Computed values

Q: What does DFT-PBE give for B1 BaSe?
A: The formation energy is -2.08 eV per atom.
Experimentally, it has a formation enthalpy of -89 kcal/mol (298.15 K).

Task: estimate the revPBE+D3 result for ulexite (NaCaB5O6(OH)6·5H2O).
Answer: formation energy -1.59 eV per atom

Q: What does PBE0 give for Li2O6TeW (P21/c)?
A: The formation energy is -1.88 eV per atom.

Task: estimate the r2SCAN-L result for B2 GaNi (Pm-3m).
Answer: formation energy -0.30 eV per atom
When it is measured, the formation enthalpy is -89.81 kJ/mol, or -0.4654 eV/atom (powder, 298 K, direct synthesis calorimetry).

Task: estimate the SCAN result for B9BaLiO15 (R-3c).
Answer: formation energy -2.73 eV per atom

Task: estimate the vdW-DF2 result for Nd10OSe14 (I41/acd).
Answer: formation energy -2.04 eV per atom

Task: estimate the DFT (LDA) result for orthorhombic Ba2O4Si.
Answer: formation energy -3.34 eV per atom
In experiments on it, the formation enthalpy is -2287.8 kJ/mol, or -3.3874 eV/atom (298 K).

Task: estimate the DFT-r2SCAN result for rock-salt ClK (Fm-3m).
Answer: formation energy -2.23 eV per atom
As measured, ClK (Fm-3m) has a formation enthalpy of -435.9 kJ/mol (sylvite, 298 K).

Q: What does HSEsol give for spinel CdCr2O4 (Fd-3m)?
A: The formation energy is -2.11 eV per atom.

Q: What does BEEF-vdW, with its ensemble's spread give for rock-salt ClLi (Fm-3m)?
A: The formation energy is -1.96 eV per atom.
When it is measured, the formation enthalpy is -408.5 kJ/mol, or -2.117 eV/atom (compiled standard enthalpy).

Task: estimate the PET-OMat (a learned potential that was trained on PBE), at its own relaxed structure and not DFT's result for cubic Laves phase Al2Y.
Answer: formation energy -0.55 eV per atom
As measured, it has a formation enthalpy of -160.4 kJ/mol (Calvet calorimetry).

Task: estimate the B3LYP result for Ag11KO16V4 (Pbca).
Answer: formation energy -1.41 eV per atom

Q: What does r2SCANh give for FeGe3K2Se8 (P21)?
A: The formation energy is -0.70 eV per atom.

Task: estimate the DFT-r2SCAN result for Na6OS8Si3 (P21/c).
Answer: formation energy -1.38 eV per atom

Q: What does r2SCAN+rVV10 give for Cs2Ge3S8Zn (P21/c) (remark: it relaxed far from the starting structure)?
A: The formation energy is -0.86 eV per atom.

Q: What does r2SCAN, corrected for spin-orbit coupling give for Pb3Zr5 (P63/mcm)?
A: The formation energy is -0.39 eV per atom.
Experiment gives it a formation enthalpy of -404.8 kJ/mol, or -0.5244 eV/atom (high-temperature direct synthesis calorimetry).

Q: What does LAK give for α-C2Th (C2/c)?
A: The formation energy is -0.34 eV per atom.
Experiment gives it a formation enthalpy of -117.2 kJ/mol (monoclinic, 298 K).

Q: What does RPBE give for Cl2Hg (Pnma) (remark: it relaxed far from the starting structure)?
A: The formation energy is -0.61 eV per atom.
Measurements on it find a formation enthalpy of -224.3 kJ/mol (298.15 K).

Q: What does HSEsol give for spinel FeO4V2?
A: The formation energy is -2.47 eV per atom.

Q: What does r2SCANh give for CrB-type NbB (Cmcm)?
A: The formation energy is -0.91 eV per atom.

Task: estimate the vdW-DF2 result for BH4K (P42/nmc).
Answer: formation energy -0.51 eV per atom
In experiments on BH4K (Fm-3m), the formation enthalpy is -227.4 kJ/mol (298 K).

Q: What does HSE06+D3 give for Ca2CuO3 (Immm)?
A: The formation energy is -2.35 eV per atom.

Q: What does vdW-DF3-opt2 give for BNi2 (I4/mcm)?
A: The formation energy is -0.29 eV per atom.
In experiments on BNi2 (I4/mcm), the formation enthalpy is -63.8 kJ/mol (tetragonal, 298 K).

Q: What does r2SCAN, corrected for spin-orbit coupling give for francisite (BiClCu3O8Se2)?
A: The formation energy is -0.90 eV per atom.

Task: estimate the r2SCAN+D4 result for Cs5P5Se12 (P-4).
Answer: formation energy -0.73 eV per atom

Q: What does RPBE give for N5Ta3 (Cmcm)?
A: The formation energy is -0.89 eV per atom.
In the lab, it shows a formation enthalpy of -849.8 kJ/mol, or -1.101 eV/atom (powder, high-temperature oxide melt drop solution calorimetry).

Task: estimate the PBE+D3 result for Na2SrGeS4 (R3c).
Answer: formation energy -1.27 eV per atom

Q: What does DFT-PBEsol give for BrCsI2Pb (Pnma)?
A: The formation energy is -1.09 eV per atom.

Task: estimate the optB86b-vdW result for AgTe2Tl (I-4m2).
Answer: formation energy -0.01 eV per atom
Experimentally, it has a formation enthalpy of -71.51 kJ/mol (298 K, EMF).

Q: What does optB88-vdW give for AlRe2 (I4/mmm)?
A: The formation energy is -0.25 eV per atom.

Task: estimate the B3LYP result for cotunnite-type H2Sr (Pnma).
Answer: formation energy -0.67 eV per atom
In experiments on H2Sr (Pnma), the formation enthalpy is -177 kJ/mol, or -0.611 eV/atom (α, PbCl2 type, 298 K).

Task: estimate the LAK result for defect chalcopyrite Ga2HgS4.
Answer: formation energy -0.68 eV per atom